First-principles data

formula  space group  system  functional  remark  theoretical band gap [eV]  experiment
Janus SSeSn  P3m1, No. 156  -0.5% (0001) biaxial strain  GW (G₀W₀@PBE)  doubtful: the step to a band edge, which was taken from another method's bands, may not hold here  1.35  SSeSn (alloy, P-3m1): band gap 1.59 eV (nanostructure, diffuse reflectance)
As4GeSn2  P21/m, No. 11  -  r2SCAN  -  0.00  -
potassium tantalate  Pm-3m, No. 221  relaxed from R3c  r2SCAN+rVV10  -  2.57  band gap 3.6 eV (perovskite)
Sr2ZrRuO6  I4/m  +2.4% uniaxial strain along [001], other dimensions held  PBE  -  0.00  -